Calculated properties

Formula & Symmetry & Case & measured & Functional & Remark & Result \\
\hline
TiNbBi & P4/nmm, no. 129 & - & - & rev-vdW-DF2 & doubtful: the average over energy may be far from the value at the Fermi level itself, and can even change the other way & density of states within about 0.4 eV of the Fermi energy 0.732 states/eV per atom \\
WB2 & R-3m & - & WB2 (P6/mmm): volume 8.03 Å³/atom (diffraction) & DFT (r2SCAN) & - & atomic volume 10 Å3/atom \\
NbTaCo3Ir & R3m, no. 160 & - & - & MACE-MPA-0 (machine-learned potential) & - & atomic volume 14 Å3/atom \\
LiNbFePb & F-43m & - & - & BEEF-vdW & doubtful: it includes the strain energy of another functional's geometry & ΔHf 0.1 eV/atom \\
IrRuO4 & P21/c, no. 14 & periodic 1/1 multilayer & - & SevenNet-l3i5 (machine-learned potential) & - & ΘD (elastic) 495.6 K \\
L10 VPt & - & - & volume 14.08 Å³/atom (diffraction) & DFT (PBEsol) & - & atomic volume 14 Å3/atom \\
ZrTiTe2 & P-6m2 & 1 + 1 superlattice & - & SCAN & - & ΔHf -0.8 eV/atom \\
BaHI & P4/nmm & - & volume 30.56 Å³/atom (diffraction) & PET-MAD-S 1.6 (machine-learned potential) & - & atomic volume 29 Å3/atom \\
scheelite-type yttrium tantalate & - & - & - & DFT (PBEsol) & - & effective mass of electrons 1.78 m0 \\
HfMn4Zn & F-43m & - & - & DFT (PBEsol) & - & ΔHf -0.1 eV/atom \\
NbNi2 & Immm, no. 71 & - & - & SevenNet-0 (machine-learned potential) & - & ΔHf -0.2 eV/atom \\
Sc6BC & P2/c & 2 + 2 superlattice & - & PET-OMat-S (machine-learned potential) & - & atomic volume 21 Å3/atom \\